Calculated properties

NdScTe$_3$ [No. 15] / r2SCAN / mean atomic volume: 35.0 Å³ per atom
CdSe$_2$O$_5$ [No. 15] / r2SCAN / mean atomic volume: 15.2 Å³ per atom; vs expt.: volume = 14.89 Å³/atom (298 K, diffraction)
Tm$_5$Pd$_2$Pb [No. 140] / r2SCAN / mean atomic volume: 24.7 Å³ per atom
LaIrZnSn2 [P4/nmm] / r2SCAN / mean atomic volume: 22.8 Å³ per atom
TaMoBeB [No. 38] / r2SCAN / mean atomic volume: 11.3 Å³ per atom
ZnSbO$_2$Br [No. 99] / r²SCAN+D4 / mean atomic volume: 18.1 Å³ per atom
In$_4$TiGe$_3$O$_{14}$ [No. 4] / r2SCAN / mean atomic volume: 10.7 Å³ per atom
CsSn$_2$Br$_4$Cl [No. 140] / r²SCAN+rVV10 / mean atomic volume: 32.6 Å³ per atom
TbCoGa$_5$ [No. 123] / r2SCAN / mean atomic volume: 16.9 Å³ per atom
PbBrF [P4/nmm] / r²SCAN+rVV10 / mean atomic volume: 22.0 Å³ per atom; vs expt.: volume = 22.10 Å³/atom (diffraction)
Y4GaS3 [I4/mmm] / r2SCAN / mean atomic volume: 22.4 Å³ per atom
Ga$_{11}$As$_9$Te$_2$ [No. 156] / r2SCAN / mean atomic volume: 24.1 Å³ per atom
Na$_4$MgGe$_2$Se$_6$ [No. 5] / r²SCAN+rVV10 / mean atomic volume: 23.6 Å³ per atom
SrCeTa$_2$O$_8$ [No. 5] / r2SCAN / mean atomic volume: 13.1 Å³ per atom
AuBe2 [Fd-3m] / PBE / mean atomic volume: 11.1 Å³ per atom
LaNiF$_7$ [No. 4] / r²SCAN+U / mean atomic volume: 14.1 Å³ per atom
monoclinic strontium monoaluminate / r2SCAN / mean atomic volume: 13.7 Å³ per atom; vs expt.: volume = 13.71 Å³/atom (diffraction)
ThSn3N [P4/nmm], no spin / r2SCAN / mean atomic volume: 25.9 Å³ per atom
hafnium oxide sulfate (HfO(SO$_4$)) [No. 15] / r2SCAN / mean atomic volume: 13.5 Å³ per atom
tungsten diiodide dioxide (WO$_2$I$_2$) [No. 139] / rev-vdW-DF2 / mean atomic volume: 24.7 Å³ per atom
CoNiGa2Ge [P3m1] / PBE / mean atomic volume: 14.1 Å³ per atom
Ru$_2$Rh$_2$Al$_3$Sn$_2$ [No. 65] / r2SCAN / mean atomic volume: 15.5 Å³ per atom
CdBrCl [No. 33] / r²SCAN+rVV10 / mean atomic volume: 26.2 Å³ per atom
Ra$_2$DyNbO$_6$ [No. 225] / r2SCAN / mean atomic volume: 15.6 Å³ per atom